When Ba3AlO5 (I4/mcm) is calculated with r2SCAN meta-GGA, the volume per atom is 16.9 Å³ per atom.
We ran r2SCAN meta-GGA on Be13Ba (Fm-3c, No. 226) (face: (1 0 0)) and found that its {100} Wulff area fraction is 68 %.
When Nb3Pd7Te2 (P-4m2) is calculated with r2SCAN meta-GGA, the density is 9.16 g/cm^3, the cohesive energy (E_coh) is 4.78 eV per atom and the electronic DOS g(EF) is 0.435 per eV per atom.
We ran r²SCAN+rVV10 on ScIn22MoSe30S6 (Cm) and found that its maximum local magnetic moment is 1.99 μB, its magnetization is 0.00 T and its magnetic energy difference ΔE = E_other − EFM (lowest-energy other order) is -2 meV per magnetic atom.
When the (100) surface of La5NiBi2 (Pnma) is calculated with r2SCAN meta-GGA, the E_surf is 0.80 J m-2.
We ran HSE06 hybrid DFT on Mg5Zn2AlSbTe7 (Pmm2) and found that its computed band-gap energy is 2.51 eV.
We ran HSE06 hybrid DFT on Y2Te3 (Ia-3) and found that its computed Eg (direct) is 1.84 eV and its computed band gap including spin-orbit coupling is 1.61 eV.
When RuCoAs (11-21) (P-62m, No. 189) is calculated with r2SCAN meta-GGA (remark: on the RuAs side of (11−21), O next to Co, H to Ru), the r²SCAN barrier height Eb for dissociative chemisorption of gaseous H2O is 0.01 eV, the r2SCAN activation energy for dissociation of adsorbed H2O is 0.50 eV, the r2SCAN TS energy for H2O dissociation relative to the gas-phase molecule and clean surface is 0.01 eV and the dissociative chemisorption energy of H2O with fragments on neighbouring sites at the r²SCAN level is -0.55 eV.
When SrBa3Ge2 (010) (Pmc2_1, No. 26) is calculated with r2SCAN meta-GGA, the electron work function is 1.93 eV.
We ran r²SCAN+rVV10, at 300 K with vibrations on Be2ZnRb2Te4 (Ibam, No. 72) and found that its vibrationally corrected r²SCAN volume at 300 K is 30.44 Å³ per atom.
We ran r²SCAN+rVV10 on BiPtCa (F-43m, No. 216) and found that its modulus of rigidity (G) is 28.7 GPa and its E-modulus is 76.4 GPa.
When the (10-11) surface of Ta4ReN3 (P-6m2) is calculated with r2SCAN meta-GGA, the E_surf is 2.62 J m-2.
We ran r²SCAN+rVV10 on CdTl3Br2Cl3 (C2/m, No. 12) and found that its ΔEf is -1.15 eV per atom.
We ran r²SCAN+rVV10 on Zr4In2C3Bi2 (P-3m1, No. 164) and found that its weighted surface energy γ̄ (Wulff shape) is 0.61 J m-2, its surface area fraction of the dominant form on the equilibrium crystal shape is 68 %, its flatness of the equilibrium crystal habit is 4.07, its elongation ratio of the Wulff shape is 1, its degree of sphericity of the equilibrium crystal habit is 0.65 and its E_f of a 5 nm nanoparticle is -0.540 eV per atom.
When ZrCdBa2O5 (Ima2, No. 46) is calculated with HSE06 hybrid DFT, the computed Eg (direct) is 3.56 eV.
We ran r2SCAN meta-GGA on MnScP (P-62m, No. 189) and found that its density is 4.71 g/cm^3, its formation energy with respect to competing phases is 24 meV per atom, its cohesive energy (E_coh) is 4.65 eV per atom and its electronic DOS g(EF) is 0.32 per eV per atom.
When sodium peroxide (P-62m, No. 189) is calculated with derived from HSE06, and from the study of self-trapping (r²SCAN+rVV10, with the carrier's self-interaction removed), the computed energy gap minus the level depth of the self-trapped hole polaron is 1.52 eV.
Experiment gives Al (Fm-3m) a volume of 16.41 Å³/atom (diffraction). We ran r2SCAN meta-GGA on Al (I-43m) and found that its volume per atom is 16.4 Å³ per atom.
We ran HSE06 hybrid DFT on C8H (P-3m1, No. 164) and found that its computed Eg (direct) is 4.80 eV.
When NiAs-type titanium arsenide (20-21) is calculated with r2SCAN meta-GGA, the electron work function is 3.87 eV.
When Fe10Ca2O17 (P321, No. 150) is calculated with r²SCAN+U, the volume per atom is 11.1 Å³ per atom.
When the (100) surface of Si39C41 (Pm) is calculated with r2SCAN meta-GGA (remark: may be polar), the E_surf is 3.12 J m-2.
When Be3ZnCd4S8 (P1, No. 1) is calculated with r²SCAN+rVV10, the volume per atom is 19.6 Å³ per atom.
When W23UN48 (110) (C222, No. 21) is calculated with r2SCAN meta-GGA (remark: perhaps lowered by a distortion), the E_surf is 1.31 J m-2.